Simulation summary

## trigonal Pb₃Se₂Te (space group No. 164), (0001) plane strained biaxially by -0.75%
GFN1-xTB (tight binding) results
lowest optical phonon at the zone centre (negative if imaginary): -54.05 cm⁻¹

## hexagonal Pd₆Ge₂Si (space group No. 174)
DFT-PBE results
volume: 15.2 Å³ per atom

## tetragonal NaCa₂LaTi₄O₁₂ (space group No. 111), (100) plane strained biaxially by -0.8%
MACE-MPA-0 (machine-learned potential) results
energy relative to the unstrained cell: 1.653 meV/atom
mean in-plane stress, positive in tension: -2.877 GPa

## orthorhombic tantalum titanium vanadium silicide TaTi₂VSi₄ (space group No. 25), at a pressure of 4 GPa
DFT-PBEsol results
volume: 13.9 Å³ per atom

## tetragonal barium zirconium titanium oxide Ba₂ZrTiO₆ (space group No. 99)
B3LYP results
calculated smallest direct gap: 4.208 eV

## rhombohedral K₂B₂MnO₆ (space group No. 166)
PBE+U results
formation energy: -2.35 eV per atom

## γ-TiAl (space group No. 123)
DFT-PBEsol results
elastic constant C13: 91.68 GPa
elastic constant C33: 176.1 GPa
elastic constant C44: 120.8 GPa
Poisson's ratio (Hill average): 0.250
longitudinal speed of sound in a polycrystal: 7.417 km/s
transverse speed of sound in a polycrystal: 4.280 km/s
measured: TiAl (γ, P4/mmm): Poisson's ratio = 0.238

## rhombohedral Si₅C₄Sn (space group No. 160), at a pressure of 20 GPa
GFN1-xTB (tight binding) results
density of states within about 0.2 eV of the Fermi level: 0.271 states/eV per atom

## orthorhombic In₅P₂As₃ (space group No. 44), (010) plane strained biaxially by -1%
PBEsol0 results
calculated smallest direct gap: 0.969 eV
measured: In5P2As3 (alloy, F-43m): band gap = 0.79 eV (film, 77 K, photoluminescence)

## orthorhombic zirconium niobium germanide ZrNbGe₂ (space group No. 71)
WC results
density of states within about 0.2 eV of the Fermi level: 0.458 states/eV per atom
mean Fermi velocity: 5.720 10⁵ m/s

## trigonal copper indium iodide CuInI₄ (space group No. 164), (0001) in-plane biaxial strain of +2.4%, no out-of-plane cell relaxation
PBE+D3(BJ) results
calculated band gap: 0.00 eV

## orthorhombic Al₄As₃Sb (space group No. 38)
PBE0 results
calculated smallest direct gap: 2.223 eV

## orthorhombic Ti₅Mo₂C₃N₄ (space group No. 44)
DFT-PBEsol results
lattice constant a: 3.007 Å
lattice constant b: 4.251 Å
lattice constant c: 21.16 Å
density: 6.425 g/cm³
mean distance to the nearest neighbour: 2.107 Å
shortest distance from C to its first shell of neighbours: 2.087 Å

## rhombohedral beryllium magnesium mercury sulfide BeMg₃Hg₃S₇ (space group No. 160)
DFT (LDA) results
volume: 22.0 Å³ per atom

## orthorhombic rhenium boride Re₃B (space group No. 63)
DFT (LDA) results
density of states within about 0.2 eV of the Fermi level: 0.557 states/eV per atom

## cubic nickel antimonide NiSb (space group No. 216)
DFT-PBEsol results
volume: 22.2 Å³ per atom
measured: NiSb (P63/mmc): volume = 17.28 Å³/atom (diffraction)

## monoclinic AgO, (001) in-plane biaxial strain of +1.6%, no out-of-plane cell relaxation
DFT-PBE results
remark: without LO-TO splitting
highest zone-center phonon frequency: 521 cm⁻¹

## Ga2B2N3As (space group Pmm2), at 2 GPa
DFT (LDA) results
volume: 12.9 Å³ per atom

## hexagonal TiMoS₂Te₂ (space group No. 187), (0001) plane strained biaxially by +1.5%
rev-vdW-DF2 results
lattice constant a: 3.357 Å
lattice constant c: 13.41 Å
density: 5.875 g/cm³
mean distance to the nearest neighbour: 2.609 Å
shortest distance from Te to its first shell of neighbours: 2.762 Å
longest distance from Te to its first shell of neighbours: 2.762 Å

## hexagonal intermetallic CoAg₂Cu (space group No. 187), (0001) plane strained biaxially by +0.5%
DFT-PBE results
net magnetic moment: 0.44 μB per atom

## Mo2Co3Ni3 (space group Pmmm)
PW91 results
density of states at the Fermi level: 1.184 states/eV per atom

## tetragonal intermetallic NbAg (space group No. 129), (001) plane strained biaxially by +0.5%
DFT-PBEsol results
density of states within about 0.2 eV of the Fermi level: 0.798 states/eV per atom
mean Fermi velocity: 3.915 10⁵ m/s
energy relative to the unstrained cell: 0.715 meV/atom
mean in-plane stress, positive in tension: 1.211 GPa

## monoclinic lithium silver fluoride LiAgF₄ (space group No. 14), +4.5% strain applied along the [100] axis
PET-MAD-S 1.6+D3(BJ) (machine-learned potential) results
volume: 12.8 Å³ per atom

## ZnSnSb2 (space group I-42d), +1.6% uniaxial strain along [001]
DFT-PBEsol results
mean transverse strain: -0.531 %